First-principles data

[r2SCAN+rVV10] Mo2NbTe4Se2 (R3m, rhombohedral): shear modulus = 27.1 GPa, Young's modulus = 66.3 GPa, Poisson ratio = 0.23, density = 7.19 g/cm³, hydrostatic bulk modulus = 31.8 GPa, universal anisotropy index = 2.7
[r2SCAN+rVV10] Mn(C3H6O)2(SCN)2 (P-1, triclinic): shear modulus = 5.6 GPa, Young's modulus = 14.8 GPa, Poisson ratio = 0.31, density = 1.57 g/cm³, hydrostatic bulk modulus = 12.6 GPa, universal anisotropy index = 2.6
[r2SCAN meta-GGA] La3ZrPd12 (P4/mmm): shear modulus = 54.4 GPa, Young's modulus = 143 GPa, Poisson ratio = 0.32, density = 10.4 g/cm³, hydrostatic bulk modulus = 130 GPa, universal anisotropy index = 0.03
[r2SCAN meta-GGA] AgCo2Sc8 (Imm2, orthorhombic): shear modulus = 33.8 GPa, Young's modulus = 87.4 GPa, Poisson ratio = 0.29, density = 4.36 g/cm³, hydrostatic bulk modulus = 69.8 GPa, universal anisotropy index = 0.17
[r2SCAN meta-GGA] magnesium sulfide (R3m, rhombohedral): shear modulus = 21.2 GPa, Young's modulus = 56.8 GPa, Poisson ratio = 0.34, density = 2.06 g/cm³, hydrostatic bulk modulus = 59.8 GPa, universal anisotropy index = 0.40 [experimental value: MgS (Fm-3m): bulk modulus = 78.9 GPa; MgS (cubic, Fm-3m): density = 2.68 g/cm³ (298 K)]
[r2SCAN meta-GGA] CsCl-type CoTi: shear modulus = 89.8 GPa, Young's modulus = 227 GPa, Poisson ratio = 0.26, density = 6.65 g/cm³, hydrostatic bulk modulus = 161 GPa, universal anisotropy index = 0.00 [experimental value: shear modulus = 54 GPa, Young's modulus = 143 GPa, bulk modulus = 154 GPa]
[r2SCAN meta-GGA] NdK2P5O15 (Cc, monoclinic): shear modulus = 27.8 GPa, Young's modulus = 70.8 GPa, Poisson ratio = 0.27, density = 3.16 g/cm³, hydrostatic bulk modulus = 51.8 GPa, universal anisotropy index = 0.23
[r2SCAN meta-GGA] HgTi (P4/mmm, tetragonal): shear modulus = 52.3 GPa, Young's modulus = 136 GPa, Poisson ratio = 0.30, density = 11.1 g/cm³, hydrostatic bulk modulus = 113 GPa, universal anisotropy index = 1.1